DFT results

With DFT-r2SCAN, we obtain for tetragonal Ni$_{2}$TiB$_{2}$ [#139] a resistivity from phonons at 300 K (in the basal plane) of 22.11 μΩ cm, a resistivity from phonons at 300 K (along c) of 9.059 μΩ cm, an electron-phonon coupling constant λ of 0.376 and an electrons' mean free path at 300 K of 6.896 nm. With DFT-r2SCAN, we obtain for trigonal MoTi$_{3}$Si$_{2}$ [#164] a resistivity from phonons at 300 K (in the basal plane) of 65.93 μΩ cm, a resistivity from phonons at 300 K (along c) of 40.34 μΩ cm, an electron-phonon coupling constant λ of 0.580 and an electrons' mean free path at 300 K of 2.840 nm. Calculations on hexagonal CuBaP [#194] with DFT-PBEsol (remark: doubtful) yield a resistivity from phonons at 300 K (in the basal plane) of 38.60 μΩ cm, a resistivity from phonons at 300 K (along c) of 91.92 μΩ cm, an electron-phonon coupling constant λ of 0.175 and an electrons' mean free path at 300 K of 12.18 nm. Calculations on rhombohedral ZnNiRhLa [#160] with DFT-r2SCAN yield a resistivity from phonons at 300 K (in the basal plane) of 30.40 μΩ cm, a resistivity from phonons at 300 K (along c) of 84.56 μΩ cm, an electron-phonon coupling constant λ of 0.652 and an electrons' mean free path at 300 K of 3.440 nm. With DFT-r2SCAN, we obtain for tetragonal In$_{2}$PdHf [#123] a resistivity from phonons at 300 K (in the basal plane) of 13.92 μΩ cm, a resistivity from phonons at 300 K (along c) of 11.87 μΩ cm, an electron-phonon coupling constant λ of 0.261 and an electrons' mean free path at 300 K of 12.28 nm. With DFT-r2SCAN, we obtain for hexagonal NiTaGe [#186] a resistivity from phonons at 300 K (in the basal plane) of 134.2 μΩ cm, a resistivity from phonons at 300 K (along c) of 14.43 μΩ cm, an electron-phonon coupling constant λ of 0.273 and an electrons' mean free path at 300 K of 6.574 nm. Calculations on tetragonal TaTiMg [#129] with DFT-r2SCAN yield a resistivity from phonons at 300 K (in the basal plane) of 41.84 μΩ cm, a resistivity from phonons at 300 K (along c) of 81.43 μΩ cm, an electron-phonon coupling constant λ of 0.559 and an electrons' mean free path at 300 K of 3.311 nm. With DFT-r2SCAN, we obtain for hexagonal ZnAu$_{3}$ [#187] a resistivity from phonons at 300 K (in the basal plane) of 9.324 μΩ cm, a resistivity from phonons at 300 K (along c) of 9.524 μΩ cm, an electron-phonon coupling constant λ of 0.507 and an electrons' mean free path at 300 K of 11.77 nm. Calculations on Ag2CuAl6 [P-3m1] with DFT-r2SCAN yield a resistivity from phonons at 300 K (in the basal plane) of 6.330 μΩ cm, a resistivity from phonons at 300 K (along c) of 7.099 μΩ cm, an electron-phonon coupling constant λ of 0.348 and an electrons' mean free path at 300 K of 16.80 nm. Calculations on RuO2 [P42/mnm] with DFT-PBEsol yield a resistivity from phonons at 300 K (in the basal plane) of 38.58 μΩ cm, a resistivity from phonons at 300 K (along c) of 40.32 μΩ cm, an electron-phonon coupling constant λ of 0.900 and an electrons' mean free path at 300 K of 4.355 nm. Experimentally, it has a resistivity of 28 μΩ cm (295 K) and a resistivity of 36 μΩ cm (along c, 295 K, AC four-probe). With DFT-PBEsol, we obtain for tetragonal Rh$_{3}$TiY$_{2}$ [#123] (on the lattice of Sc2TiRh3) a resistivity from phonons at 300 K (in the basal plane) of 29.67 μΩ cm, a resistivity from phonons at 300 K (along c) of 24.55 μΩ cm, an electron-phonon coupling constant λ of 0.542 and an electrons' mean free path at 300 K of 4.468 nm. With DFT-r2SCAN, we obtain for tetragonal Ti$_{4}$TaC$_{5}$ [#87] a resistivity from phonons at 300 K (in the basal plane) of 13.81 μΩ cm, a resistivity from phonons at 300 K (along c) of 14.24 μΩ cm, an electron-phonon coupling constant λ of 0.344 and an electrons' mean free path at 300 K of 10.81 nm. With DFT-r2SCAN, we obtain for hexagonal Al$_{3}$AuHf$_{3}$Si$_{2}$ [#189] a resistivity from phonons at 300 K (in the basal plane) of 121.3 μΩ cm, a resistivity from phonons at 300 K (along c) of 136.0 μΩ cm, an electron-phonon coupling constant λ of 0.902 and an electrons' mean free path at 300 K of 3.316 nm. With DFT-r2SCAN, we obtain for hexagonal PtZr$_{6}$Si$_{2}$ [#189] a resistivity from phonons at 300 K (in the basal plane) of 136.4 μΩ cm, a resistivity from phonons at 300 K (along c) of 41.64 μΩ cm, an electron-phonon coupling constant λ of 0.573 and an electrons' mean free path at 300 K of 2.451 nm. Calculations on tetragonal ordered TiIn$_{0.5}$Ga$_{0.5}$ [#123] (on the lattice of Ti2InAl) with DFT-r2SCAN yield a resistivity from phonons at 300 K (in the basal plane) of 13.86 μΩ cm, a resistivity from phonons at 300 K (along c) of 69.84 μΩ cm, an electron-phonon coupling constant λ of 0.286 and an electrons' mean free path at 300 K of 7.353 nm. With DFT-r2SCAN, we obtain for ZrV2B6 [P6/mmm] (on the lattice of NbV2B6) a resistivity from phonons at 300 K (in the basal plane) of 9.314 μΩ cm, a resistivity from phonons at 300 K (along c) of 7.573 μΩ cm, an electron-phonon coupling constant λ of 0.272 and an electrons' mean free path at 300 K of 11.98 nm. Calculations on tetragonal Ta$_{2}$SiP$_{3}$ [#115] with DFT-r2SCAN yield a resistivity from phonons at 300 K (in the basal plane) of 24.14 μΩ cm, a resistivity from phonons at 300 K (along c) of 83.79 μΩ cm, an electron-phonon coupling constant λ of 0.339 and an electrons' mean free path at 300 K of 7.920 nm. With DFT-r2SCAN, we obtain for trigonal Ga$_{2}$NAs [#156] (+1% biaxial strain in the (0001) plane, other dimensions held) a resistivity from phonons at 300 K (in the basal plane) of 43.52 μΩ cm, a resistivity from phonons at 300 K (along c) of 72.10 μΩ cm, an electron-phonon coupling constant λ of 0.247 and an electrons' mean free path at 300 K of 13.57 nm. Calculations on hexagonal MoAlSiN [#186] with DFT-r2SCAN yield a resistivity from phonons at 300 K (in the basal plane) of 45.06 μΩ cm, a resistivity from phonons at 300 K (along c) of 89.67 μΩ cm, an electron-phonon coupling constant λ of 1.219 and an electrons' mean free path at 300 K of 1.911 nm. Calculations on hexagonal IrB$_{3}$ [#187] with DFT-PBEsol yield a resistivity from phonons at 300 K (in the basal plane) of 26.96 μΩ cm, a resistivity from phonons at 300 K (along c) of 8.164 μΩ cm, an electron-phonon coupling constant λ of 0.823 and an electrons' mean free path at 300 K of 4.772 nm. With DFT-r2SCAN, we obtain for tetragonal AlNb$_{2}$Zr [#123] a resistivity from phonons at 300 K (in the basal plane) of 50.26 μΩ cm, a resistivity from phonons at 300 K (along c) of 43.26 μΩ cm, an electron-phonon coupling constant λ of 0.957 and an electrons' mean free path at 300 K of 2.249 nm. Calculations on hexagonal ordered BaZnSi$_{0.5}$Ge$_{0.5}$ [#187] with DFT-r2SCAN (remark: doubtful) yield a resistivity from phonons at 300 K (in the basal plane) of 49.79 μΩ cm, a resistivity from phonons at 300 K (along c) of 161.4 μΩ cm, an electron-phonon coupling constant λ of 0.205 and an electrons' mean free path at 300 K of 10.59 nm. Calculations on trigonal ZnMo$_{2}$ [#164] (on the lattice of Mo2Al) with DFT-PBEsol yield a resistivity from phonons at 300 K (in the basal plane) of 10.57 μΩ cm, a resistivity from phonons at 300 K (along c) of 14.82 μΩ cm, an electron-phonon coupling constant λ of 0.288 and an electrons' mean free path at 300 K of 11.29 nm. Calculations on W2Rh2CuAl3 [P4mm] with DFT-r2SCAN yield a resistivity from phonons at 300 K (in the basal plane) of 40.53 μΩ cm, a resistivity from phonons at 300 K (along c) of 104.5 μΩ cm, an electron-phonon coupling constant λ of 0.388 and an electrons' mean free path at 300 K of 4.006 nm. With DFT-r2SCAN, we obtain for NbAu2 [P6/mmm] (remark: doubtful) a resistivity from phonons at 300 K (in the basal plane) of 27.38 μΩ cm, a resistivity from phonons at 300 K (along c) of 13.52 μΩ cm, an electron-phonon coupling constant λ of 0.303 and an electrons' mean free path at 300 K of 10.57 nm. With DFT-r2SCAN, we obtain for tetragonal ordered RuGe$_{0.2}$Si$_{0.8}$ [#123] a resistivity from phonons at 300 K (in the basal plane) of 4.992 μΩ cm, a resistivity from phonons at 300 K (along c) of 6.010 μΩ cm, an electron-phonon coupling constant λ of 0.167 and an electrons' mean free path at 300 K of 36.00 nm. Calculations on HfIrCu2 [P4/mmm] with DFT-r2SCAN yield a resistivity from phonons at 300 K (in the basal plane) of 20.39 μΩ cm, a resistivity from phonons at 300 K (along c) of 50.26 μΩ cm, an electron-phonon coupling constant λ of 0.450 and an electrons' mean free path at 300 K of 4.458 nm. With DFT-PBEsol, we obtain for tetragonal MoTi$_{2}$Cd [#123] (on the lattice of MgTi2Mo) a resistivity from phonons at 300 K (in the basal plane) of 45.92 μΩ cm, a resistivity from phonons at 300 K (along c) of 41.61 μΩ cm, an electron-phonon coupling constant λ of 0.771 and an electrons' mean free path at 300 K of 2.826 nm. Calculations on trigonal Zr$_{2}$CN [#156] with DFT-r2SCAN yield a resistivity from phonons at 300 K (in the basal plane) of 17.22 μΩ cm, a resistivity from phonons at 300 K (along c) of 25.49 μΩ cm, an electron-phonon coupling constant λ of 0.568 and an electrons' mean free path at 300 K of 7.231 nm. With DFT-r2SCAN, we obtain for BaAuSi [P-6m2] a resistivity from phonons at 300 K (in the basal plane) of 27.99 μΩ cm, a resistivity from phonons at 300 K (along c) of 365.1 μΩ cm, an electron-phonon coupling constant λ of 0.618 and an electrons' mean free path at 300 K of 4.482 nm. Calculations on hexagonal GeCu$_{3}$ [#194] with DFT-r2SCAN yield a resistivity from phonons at 300 K (in the basal plane) of 8.069 μΩ cm, a resistivity from phonons at 300 K (along c) of 6.773 μΩ cm, an electron-phonon coupling constant λ of 0.303 and an electrons' mean free path at 300 K of 13.04 nm. With DFT-r2SCAN, we obtain for tetragonal HfZr$_{3}$CN$_{3}$ [#107] a resistivity from phonons at 300 K (in the basal plane) of 12.36 μΩ cm, a resistivity from phonons at 300 K (along c) of 26.13 μΩ cm, an electron-phonon coupling constant λ of 0.538 and an electrons' mean free path at 300 K of 7.275 nm.